r²SCAN+rVV10 run on Rh2 Sb3 Sr3 [Cmcm] finished: compression modulus = 59 GPa
r2SCAN run on HfTiC2 [R-3m], neutral C vacancy, C-rich finished: defect formation enthalpy ΔH_f = 0.84 eV
HSE06 run on Bi1 Mo1 O22 Sr4 V6 [P1] finished: calculated band gap E_g = 2.10 eV
r2SCAN run on Ba1 F6 Na1 Y1 [P3] finished: modulus of rigidity = 34 GPa, Young's modulus E = 87 GPa
r2SCAN run on Hf2 N2 S1 [P-3m1] finished: compression modulus = 178 GPa
r2SCAN run on Cu1 Lu1 S3 Sr1 [Cmcm] finished: modulus of rigidity = 24 GPa, Young's modulus E = 63 GPa
the tool for HSE06 with many-body dispersion run on KAg [R-3m], scheme: MBD-FI, parts: layers finished: HSE06 interlayer binding energy without van der Waals correction = 8.5 meV/Å²
HSE06 with spin-orbit coupling where it matters, averaged at 300 K, over all directions run on BaIn2Sb4 [Pnma] finished: average hole effective mass (HSE06) = 0.32 m0
r2SCAN run on Al1 Sb6 Zr10 [P-31m] finished: formation energy per atom = -0.78 eV/atom
r²SCAN+D4 run on Sb8 Te9 [R-3m] finished: mean atomic volume = 32.8 A^3/atom [expt.: volume 31.85 Å³/atom (293 K, diffraction)]
r2SCAN run on Al3 As2 Li1 Te2 [P-4m2] finished: net spin moment = 0.00 μB/atom
r2SCAN run on Nd2Zr2O7 [Fd-3m], element: O, face: (1 1 0) finished: energy to create one oxygen vacancy on a crystal facet = 3.83 eV
HSE06 run on Mg2 O6 Sb1 Sc1 [R3] finished: formation energy per atom = -2.59 eV/atom
r2SCAN run on Chevrel-phase BiMo6Se8 finished: calculated band gap E_g = 0.00 eV
the study of adsorption in HSE06 (starting from r²SCAN's structures) run on Sn5Te6 [C2/m], (10-1) surface, slab: large finished: hydrogen adsorption energy calculated with the HSE06 hybrid functional = 0.22 eV
RPBE run on Al4 Co3 Mn1 (110) [I4/mmm], slab: large (remark: relaxed again into space group Im-3m) finished: hydrogen adsorption energy calculated with the RPBE functional = -0.42 eV, sulfur adsorption energy calculated with the RPBE functional = -1.66 eV, DFT-RPBE ΔΔE_ads(H − S) = 1.24 eV
r2SCAN run on α-cristobalite germanium(IV) oxide [P41212] finished: mean atomic volume = 14.7 A^3/atom [expt.: GeO2 (P42/mnm): volume 9.26 Å³/atom (diffraction)]
r²SCAN+rVV10 run on Bi1 Rh1 Te1 [P213] finished: formation energy per atom = -0.44 eV/atom
r2SCAN run on Pr2Ir3Al9 [Cmcm] finished: bulk modulus = 134 GPa, modulus of rigidity = 88 GPa, Young's modulus E = 216 GPa
r2SCAN run on K2 O2 Zn1 [Ibam] finished: depth of the hole polaron level = 1.19 eV, energy gain upon hole self-trapping = 0.467 eV
r2SCAN run on DyRhGe [Pnma] finished: theoretical density = 10.07 g/cm³, decomposition energy ΔE_d (compound minus competing phases) = -30 meV/atom, electronic density of states at the Fermi level N(E_F) = 0.40 per eV per atom
r2SCAN run on Ca2 Eu2 In2 N1 [I41/amd], V_{N}[0], in the nitrogen-rich limit finished: defect formation enthalpy ΔH_f = 3.01 eV
HSE06 run on Dy2HfO5 [C2/c] (remark: 4f levels left out) finished: calculated E_g (direct) = 4.96 eV
GW (G0W0@r²SCAN) run on orthorhombic beryllium silicon nitride [Pna21], start: r²SCAN finished: calculated band gap E_g = 7.42 eV